First-principles data

PBEsol predicts that Sr<sub>3</sub>TiSn<sub>2</sub>O<sub>9</sub> (P-3m1) has a calculated bandgap of 3.03 eV.

HSE06 predicts that ZnPbP<sub>2</sub> (I-42d) (on the lattice of ZnSnP2) has a calculated bandgap of 0.79 eV.

r2SCAN gives YTlGeCl<sub>6</sub> (P312) (on the lattice of YTlGeBr6) a calculated bandgap of 4.23 eV.

r2SCAN0 predicts that Au<sub>3</sub>NbTe<sub>4</sub> (P-43m) (-1% biaxial strain in the (110) plane) has a calculated bandgap of 2.32 eV.

HSE06 predicts that HfPtAg (I4mm) has a calculated bandgap of 0.00 eV.

HSE06 predicts that CdZn2Se3 (Imm2) has a calculated bandgap of 1.98 eV.

LDA+SOC gives ordered Hg<sub>0.25</sub>Mg<sub>0.75</sub>Te (Amm2) a calculated bandgap of 0.70 eV.

r2SCAN predicts that GaAl<sub>2</sub>N<sub>3</sub> (Cmc2<sub>1</sub>) (on the lattice of InAl2N3) has a calculated bandgap of 3.17 eV. As measured, GaAl2N3 (alloy, P63mc) has a band gap of 4.87 eV (film, optical transmittance and reflectance).

SOGGA predicts that DyVO4 (I41/amd) has a calculated bandgap of 0.00 eV. In the lab, it shows a band gap of 3.72 eV (powder, diffuse reflectance).

HSE06+D3(BJ) predicts that ordered W<sub>0.75</sub>Mo<sub>0.25</sub>SO (Pm) (-3% uniaxial strain along [100], other dimensions held) has a calculated bandgap of 1.56 eV.

GFN1-xTB (tight binding) predicts that B<sub>2</sub>NP (R3m) (+1.5% biaxial strain in the (0001) plane, other dimensions held) has a calculated bandgap of 0.77 eV.

DD-r2SCANH gives ordered ScAl<sub>0.5</sub>Ga<sub>0.5</sub>WO<sub>6</sub> (P-3) a calculated bandgap of 4.30 eV.